{"formula": "MnFeNi", "sg": "P3m1", "case": "(11-20) surface plane, 4.9 Å slab", "xc": "DFT (PBEsol)", "remark": "doubtful", "work function [eV]": 4.56}
{"formula": "Au", "sg": "Fm-3m", "xc": "EAM (force field)", "average volume per atom [Å3/atom]": 17.0, "expt.": "volume = 16.88 Å³/atom (293 K, diffraction)"}
{"formula": "Ti4S4Te3Se", "case": "2D form", "xc": "DFT (PBEsol)", "average nearest-neighbor distance ⟨d_NN⟩ [Å]": 2.502, "vertical height h between the lowest and highest atoms [Å]": 3.366, "lattice parameter along the a axis [Å]": 6.856, "average nearest-neighbor distance around Se (CN = 3) [Å]": 2.582, "average nearest-neighbor distance around Te (CN = 3) [Å]": 2.805}
{"formula": "PtSeTe", "sg": "P3m1", "case": "(11-20) surface plane, 7.8 Å slab", "xc": "PW91", "remark": "doubtful: it includes the strain energy of another functional's geometry", "surface formation energy [J/m2]": 0.87}
{"formula": "MgZnO2", "sg": "P4/mmm", "case": "(110) surface, 6.4 Å film", "xc": "HSE06@PBE", "E_vac − E_CBM [eV]": 2.93}
{"formula": "NbW3S5Se3", "sg": "Cm", "xc": "rev-vdW-DF2", "remark": "doubtful", "density of states N(E) averaged over approximately E_F ± 0.4 eV [states/eV per atom]": 0.255}
{"formula": "K3AuSi4", "sg": "Pmmn", "xc": "PET-MAD-S 1.6 (machine-learned potential)", "bulk modulus [GPa]": 24}
{"formula": "InGaSe2", "sg": "Cm", "case": "2D form, 2-layer-thick film", "xc": "PBE+D3(BJ)", "remark": "doubtful", "ionization potential (IP) [eV]": 5.51}
{"formula": "zinc-blende InP", "case": "(110) surface plane, 12.6 Å slab", "xc": "DFT (PBE)", "calculated lowest direct band-gap energy E_dir [eV]": 1.003, "expt.": "bulk InP (sphalerite, F-43m): band gap = 1.35 eV (at Γ)"}
{"formula": "Hf2ZrSi3N8", "sg": "P1", "xc": "DFT (PBE)", "remark": "doubtful: it includes the strain energy of another functional's geometry", "enthalpy of formation [eV/atom]": -1.13}
{"formula": "Bi2O2Se", "sg": "I4/mmm", "case": "(101) surface plane, 7.5 Å slab", "xc": "DFT (PBE)", "ionization potential (IP) [eV]": 4.75, "expt.": "Bi2O2Se (I4/mmm): ionisation energy = 5.1 eV (n-type, valence band level)"}
{"formula": "SrCaF4", "sg": "P4/mmm", "xc": "PET-MAD-S 1.6 (machine-learned potential)", "average volume per atom [Å3/atom]": 14.8}
{"formula": "ScVGe2", "sg": "Pmn21", "case": "(100) surface plane, 5.6 Å slab", "xc": "DFT (PBEsol)", "work function [eV]": 3.84}
{"formula": "MgCdZn4O6", "sg": "Cm", "xc": "HSE06 hybrid DFT", "calculated energy gap [eV]": 2.36}
{"formula": "SiO2", "sg": "I41/amd", "case": "(100) surface plane, 7.1 Å slab", "xc": "DFT (PBE)", "ionization potential (IP) [eV]": 7.17, "expt.": "SiO2 (amorphous): ionisation energy = 9.4 eV"}
{"formula": "MoCr2Ge6", "sg": "C222", "xc": "r2SCAN meta-GGA", "calculated lowest direct band-gap energy E_dir [eV]": 0.323}
{"formula": "Sc2Au2SnGe", "sg": "P-4m2", "case": "Zr-on-Sc substitution (Zr_Sc) (site 2 of 2), substituted fraction x = 1/8", "xc": "DFT (PBEsol)", "substitution energy E_sub [eV]": 0.97}
{"formula": "TaNbN2", "sg": "P-3m1", "case": "(10-10) surface plane, 10.0 Å slab", "xc": "DFT (PBEsol)", "density of states N(E) averaged over approximately E_F ± 0.2 eV [states/eV per atom]": 0.408}
{"formula": "YNbO4", "sg": "P2/c", "xc": "MACE-MPA-0 (machine-learned potential)", "average volume per atom [Å3/atom]": 12.7, "expt.": "YNbO4 (C2/c): volume = 12.36 Å³/atom (diffraction)"}
{"formula": "Si5C", "sg": "P3m1", "case": "(11-20) surface plane, 7.2 Å slab", "xc": "PW91", "remark": "doubtful: it includes the strain energy of another functional's geometry", "surface formation energy [J/m2]": 0.94}
{"formula": "Mo2S2SeTe", "case": "Fe-on-Mo substitution (Fe_Mo) (next to 3 S, 2 Se and 1 Te) in a sheet, 8.33% Fe doping", "xc": "DFT (PBE)", "remark": "doubtful", "E_vac − E_CBM [eV]": 3.96}
{"formula": "1T-SnSe2", "sg": "P-3m1", "case": "sheet, 1 layer", "xc": "r2SCAN meta-GGA", "ionization potential (IP) [eV]": 6.28}
{"formula": "Pb3Sn2SeSTe3", "sg": "C2", "xc": "MACE-MPA-0 (machine-learned potential)", "enthalpy of formation [eV/atom]": -0.41}
{"formula": "CrAl3O6", "sg": "R3", "case": "Cd-on-Al substitution (Cd_Al) (site 2 of 3), substituted fraction x = 1/12", "xc": "DFT (PBE)", "calculated largest gap near E_F [eV]": 2.180, "calculated HOMO-LUMO gap [eV]": 0.000}